Simulation summary

We ran PET-MAD-S 1.6 (machine-learned potential) on InBPSb in R3m (+1.5% biaxial strain in the (0001) plane) and found that its strain energy is 4.628 meV per atom and its average in-plane stress (σxx + σyy)/2 (tensile > 0) is 2.288 GPa.

We ran PBEsol on delafossite CuAlO2 in R-3m, No. 166 (-3% (0001) biaxial strain) and found that its lattice parameter a is 2.765 Å, its cell length c is 17.09 Å, its mass per unit volume is 5.394 g cm⁻³, its average nearest-neighbour interatomic distance is 1.864 Å, its shortest Al nearest-neighbour distance is 1.878 Å and its longest Al–neighbour distance in the first coordination sphere is 1.878 Å. In experiments on unstrained CuAlO2 (delafossite, R-3m), a = 2.86 Å. In experiments on unstrained CuAlO2 (rhombohedral, R-3m), the density is 5.104 g/cm³ (X-ray).

When rutile GeO2 (at 3 GPa) is calculated with r2SCAN+D3(BJ), the volume per atom is 9 A^3/atom. In the lab, GeO2 (P42/mnm) at ambient pressure shows a volume of 9.23 Å³/atom (diffraction).

When zinc-blende BP is calculated with HSE06@PBE, the calculated electronic band gap is 2.0 eV. Measurements on it find a band gap of 2.0 eV (adamantine, 300 K).

When fluorite-type PtGa2 in Fm-3m, No. 225 is calculated with r2SCAN, the volume per atom is 17 A^3/atom. As measured, it has a volume of 17.21 Å³/atom (diffraction).

When 3C-SiC (+2% strain along the [001] axis, no transverse cell relaxation) is calculated with GW (G0W0 from PBE), the calculated minimum direct energy gap is 5.560 eV. In experiments on unstrained SiC (cubic, F-43m), the smallest direct gap is 6.0 eV (300 K).

We ran r2SCAN on D022 NbPd3 ([001]–[110] shear strain: +1.2%) and found that its electronic density of states near the Fermi level (within about 0.2 eV) is 0.451 states/eV per atom, its average Fermi velocity is 4.763 10⁵ m/s, its strain energy is 0.776 meV per atom and its shear stress τ is 1.359 GPa.

We ran r2SCAN+rVV10 on Zn2TeSe in P-4m2 and found that its volume per atom is 25 A^3/atom.